Computed values

## W3Mo5N8 in P3m1
r²SCAN results
lattice constant a: 2.850 Å
lattice constant c: 22.97 Å
density: 11.75 g/cm³
mean distance to the nearest neighbour: 2.154 Å
shortest distance from W to its first shell of neighbours: 2.125 Å
longest distance from W to its first shell of neighbours: 2.258 Å

## WMoS4 in P-3m1, biaxially strained by +0.5% in the (0001) plane
PBE+D3(BJ) results
lattice constant a: 3.168 Å
lattice constant c: 24.19 Å
density: 6.447 g/cm³
mean distance to the nearest neighbour: 2.407 Å
shortest distance from W to its first shell of neighbours: 2.410 Å
longest distance from W to its first shell of neighbours: 2.410 Å

## KMgSb in P4/nmm
LDA results
lattice constant a: 4.720 Å
lattice constant c: 8.055 Å
density: 3.426 g/cm³
mean distance to the nearest neighbour: 3.102 Å
shortest distance from K to its first shell of neighbours: 3.540 Å
longest distance from K to its first shell of neighbours: 3.689 Å
lab value: a = 4.812, c = 8.202 Å

## WMoN2 in P63/mmc, biaxially strained by -0.8% in the (0001) plane
PBEsol results
lattice constant a: 2.809 Å
lattice constant c: 11.48 Å
density: 13.03 g/cm³
mean distance to the nearest neighbour: 2.153 Å
shortest distance from W to its first shell of neighbours: 2.191 Å
longest distance from W to its first shell of neighbours: 2.191 Å

## Ta2GeTe in Imm2, biaxially strained by +3% in the (010) plane
PBEsol results
lattice constant a: 3.632 Å
lattice constant b: 3.511 Å
lattice constant c: 12.27 Å
density: 11.93 g/cm³
mean distance to the nearest neighbour: 2.669 Å
shortest distance from Ge to its first shell of neighbours: 2.612 Å

## HfTi2NbN4 in Pmm2, at 1.5 GPa
PBE results
lattice constant a: 3.075 Å
lattice constant b: 4.382 Å
lattice constant c: 6.184 Å
density: 8.431 g/cm³
mean distance to the nearest neighbour: 2.145 Å
shortest distance from Nb to its first shell of neighbours: 2.181 Å

## Cu6AlSn in Pmm2, +1.5% uniaxial strain parallel to [001]
PBEsol results
lattice constant a: 4.221 Å
lattice constant b: 5.290 Å
lattice constant c: 4.658 Å
density: 8.415 g/cm³
mean distance to the nearest neighbour: 2.555 Å
shortest distance from Sn to its first shell of neighbours: 2.645 Å

## ilmenite-type MgSnO3 in R-3, -1% biaxial strain in the (0001) plane
PBEsol results
lattice constant a: 5.226 Å
lattice constant c: 14.20 Å
density: 5.664 g/cm³
mean distance to the nearest neighbour: 2.035 Å
shortest distance from O to its first shell of neighbours: 2.032 Å
longest distance from O to its first shell of neighbours: 2.177 Å
lab value: unstrained MgSnO3 (rhombohedral, R-3): a = 5.234 Å

## Ba3Mo2O7 in I4/mmm, -2% biaxial strain in the (110) plane
PBEsol results
lattice constant a: 4.014 Å
lattice constant c: 20.82 Å
density: 7.092 g/cm³
mean distance to the nearest neighbour: 2.158 Å
shortest distance from Mo to its first shell of neighbours: 1.961 Å
longest distance from Mo to its first shell of neighbours: 2.012 Å

## Ag3Cu3Sn2 in Pm, -1% uniaxial strain parallel to [001]
PBE results
lattice constant a: 5.114 Å
lattice constant b: 4.622 Å
lattice constant c: 5.768 Å
density: 9.156 g/cm³
mean distance to the nearest neighbour: 2.783 Å
shortest distance from Ag to its first shell of neighbours: 2.736 Å

## InGaSeTe, sheet
PBEsol results
lattice constant a: 4.019 Å
mean distance to the nearest neighbour: 2.626 Å
height between the outermost atoms: 5.162 Å

## InGaNAs in Pmm2, biaxially strained by -2% in the (100) plane
PBEsol results
lattice constant a: 3.629 Å
lattice constant b: 3.776 Å
lattice constant c: 5.344 Å
density: 6.201 g/cm³
mean distance to the nearest neighbour: 2.171 Å
shortest distance from N to its first shell of neighbours: 2.055 Å

## RbCo2F7 in Cmmm
PBE+U results
lattice constant a: 6.152 Å
lattice constant b: 11.14 Å
lattice constant c: 3.920 Å

## trigonal Te in P3121, P = 1.5 GPa
PBE+D3(BJ) results
lattice constant a: 4.235 Å
lattice constant c: 5.965 Å
density: 6.860 g/cm³
mean distance to the nearest neighbour: 2.918 Å
shortest distance from Te to its first shell of neighbours: 2.918 Å
longest distance from Te to its first shell of neighbours: 2.918 Å
lab value: Te (P3121) at ambient pressure: a = 4.457, c = 5.929 Å (diffraction); Te (hexagonal (trigonal symmetry), P3121) at ambient pressure: density 6.24 g/cm³ (298 K)

## Ge5STe4 in Cm, biaxially strained by +2.4% in the (001) plane
r²SCAN results
lattice constant a: 7.928 Å
lattice constant b: 4.220 Å
lattice constant c: 16.50 Å
density: 5.482 g/cm³
mean distance to the nearest neighbour: 2.687 Å
shortest distance from Te to its first shell of neighbours: 2.776 Å

## In2B2P3As in Pmm2
PBEsol results
lattice constant a: 3.565 Å
lattice constant b: 7.259 Å
lattice constant c: 5.599 Å
density: 4.802 g/cm³
mean distance to the nearest neighbour: 2.172 Å
shortest distance from In to its first shell of neighbours: 2.478 Å

## NaCoO2 in Pmmn, -1% uniaxial strain parallel to [001]
PBE results
lattice constant a: 2.851 Å
lattice constant b: 4.839 Å
lattice constant c: 6.168 Å
density: 4.446 g/cm³
mean distance to the nearest neighbour: 1.991 Å
shortest distance from Co to its first shell of neighbours: 1.881 Å

## HfCoSn in P-62c
PBE results
lattice constant a: 7.113 Å
lattice constant c: 7.146 Å
lab value: a = 7.131, c = 7.054 Å (single crystal, single-crystal X-ray diffraction)

## SnGe2Se3 in Cm
PBEsol results
lattice constant a: 13.35 Å
lattice constant b: 4.017 Å
lattice constant c: 5.762 Å
density: 5.921 g/cm³
mean distance to the nearest neighbour: 2.684 Å
β of the conventional cell: 114.6 °

## L10 NiPd
PBE results
lattice constant a: 2.708 Å
lattice constant c: 3.609 Å
density: 10.36 g/cm³
mean distance to the nearest neighbour: 2.631 Å
shortest distance from Pd to its first shell of neighbours: 2.631 Å
longest distance from Pd to its first shell of neighbours: 2.708 Å

## Sc3GaO6 in R3
PBEsol results
lattice constant a: 5.269 Å
lattice constant c: 14.71 Å
density: 4.235 g/cm³
mean distance to the nearest neighbour: 1.992 Å
shortest distance from O to its first shell of neighbours: 1.920 Å
longest distance from O to its first shell of neighbours: 2.243 Å

## RhPb2 in I4/mcm
r²SCAN results
lattice constant a: 6.736 Å
lattice constant c: 5.882 Å
density: 12.88 g/cm³
mean distance to the nearest neighbour: 2.912 Å
lab value: a = 6.651 Å (CuAl2 type, X-ray diffraction)

## Ta3Nb2C5 in R-3m, +2% uniaxial strain parallel to [11-20]
PBEsol results
lattice constant a: 3.148 Å
lattice constant c: 38.32 Å
density: 11.81 g/cm³
mean distance to the nearest neighbour: 2.214 Å
shortest distance from Nb to its first shell of neighbours: 2.216 Å
longest distance from Nb to its first shell of neighbours: 2.246 Å

## Si5C4Ge in R3m
PBEsol results
lattice constant a: 3.051 Å
lattice constant c: 44.47 Å
density: 3.628 g/cm³
mean distance to the nearest neighbour: 1.938 Å